First-principles data

| compound | space group | case | measured | method | remark | result |
|---|---|---|---|---|---|---|
| cubic CoS | F-43m | - | CoS (P63/mmc): volume 12.66 Å³/atom (diffraction) | DFT-LDA | - | volume 14.3 Å³/atom |
| monoclinic Sr₂ThCu₂S₅ | C2/m | - | - | SG4 | without LO-TO splitting | highest zone-center phonon 350 cm-1 |
| rhombohedral Mg₂STe | R3m | - | - | GGA-PBEsol | without LO-TO splitting | highest zone-center phonon 345 cm-1 |
| cubic LiYPtSi | F-43m | - | - | rSCAN | - | hole mass (harmonic mean over directions) 0.251 m_e |
| tetragonal Ti₂AlSb₃ | P-4m2 | - | - | r²SCAN | - | density of states within about 0.2 eV of the Fermi level 0.451 states/eV per atom; Drude plasma energy (mean over directions) 3.436 eV; Drude plasma energy (in the basal plane) 4.056 eV; Drude plasma energy (along c) 1.589 eV; resistivity times mean free path, ρλ (mean over directions) 20.61 10⁻¹⁶ Ω m²; resistivity times mean free path, ρλ (in the basal plane) 14.86 10⁻¹⁶ Ω m² |
| orthorhombic W₃Ta₂Mo₇ | Immm | - | - | EAM (force field) | - | volume 16.1 Å³/atom |
| In4P2AsSb | P3m1 | at 4 GPa | - | DFT-LDA | without LO-TO splitting | highest zone-center phonon 344 cm-1 |
| monoclinic MgCd₂ZnO₄ | Cm | - | - | MACE-MPA-0 (machine-learned potential) | - | shear modulus (Hill average) 29.18 GPa; Young's modulus (Hill average) 79.96 GPa; Poisson's ratio (Hill average) 0.370; longitudinal speed of sound in a polycrystal 5.105 km/s; transverse speed of sound in a polycrystal 2.317 km/s; elastic Debye temperature 319.2 K |
| orthorhombic CoNi₃Cu₂Sn₂ | Fmmm | under an applied pressure of 6 GPa | - | r²SCAN | without LO-TO splitting | highest zone-center phonon 287 cm-1 |
| cubic TiZrMoIr | F-43m | - | - | HSE | - | density of states within about 0.2 eV of the Fermi level 0.605 states/eV per atom; mean Fermi velocity 4.843 10⁵ m/s |
| orthorhombic TaNb₃Mo₄ | Pmmm | uniaxial strain ∥ [010]: +1.6% | - | HISS | - | theoretical band gap 0.00 eV |
| monoclinic La₆Ge₂SeS₃ | C2 | - | - | PET-OMAD-S (machine-learned potential) | - | bulk modulus 71 GPa |